Simulation summary

Compound  Space group  System  Method  Remark  Result  expt.
B₂PSb  P-4m2  at 2 GPa  rSCAN  -  volume 14.3 Å³/atom  -
rock-salt CaSe  Fm-3m  +1% biaxial strain in the (001) plane  GW (G₀W₀@PBEsol)  -  calculated band gap 3.57 eV  unstrained CaSe (Fm-3m): band gap = 3.85 eV
Na3LiBr4  Pm-3m  -  PBE+D3(BJ)  doubtful: the cell and its end members may not have kept one structure  energy of mixing from NaBr and LiBr in the Fm-3m structure 21.89 meV/atom  -
AlB2-type vanadium diboride  -  at 15 GPa  PET-OMAD-S (machine-learned potential)  -  volume 7.3 Å³/atom  VB2 (P6/mmm) at ambient pressure: volume = 7.82 Å³/atom (diffraction)
B₂NP  I-42d  biaxial ε_∥ = +1.5%, (110) plane  DFT (PBEsol)  -  Poisson's ratio (Hill average) 0.131; longitudinal speed of sound in a polycrystal 12.64 km/s; transverse speed of sound in a polycrystal 8.237 km/s; elastic Debye temperature 1306 K  -
GaBP₂  R3m  biaxial ε_∥ = +1%, (0001) plane  PBEsol on HSE06 bands + spin-orbit coupling  -  electron mobility at 300 K (mean over directions) 421.5 cm²/(V s); electron mobility at 300 K (in the strained plane, on average) 407.1 cm²/(V s); electron mobility at 300 K (normal to the strained plane) 450.1 cm²/(V s); hole mobility at 300 K (mean over directions) 509.3 cm²/(V s); hole mobility at 300 K (in the strained plane, on average) 646.7 cm²/(V s); hole mobility at 300 K (normal to the strained plane) 234.6 cm²/(V s)  -
Al₄AsBi₃  P-4m2  in the Al₄AsSb₃ lattice  PBE0  -  calculated band gap 1.54 eV  -
TiHf₂CN₂  P-3m1  -  DFT (PBEsol)  -  density of states within about 0.2 eV of the Fermi level 0.335 states/eV per atom; shear modulus (Hill average) 186.5 GPa; Young's modulus (Hill average) 454.8 GPa; elastic constant C11 511.8 GPa; elastic constant C12 141.2 GPa; elastic constant C13 159.3 GPa  -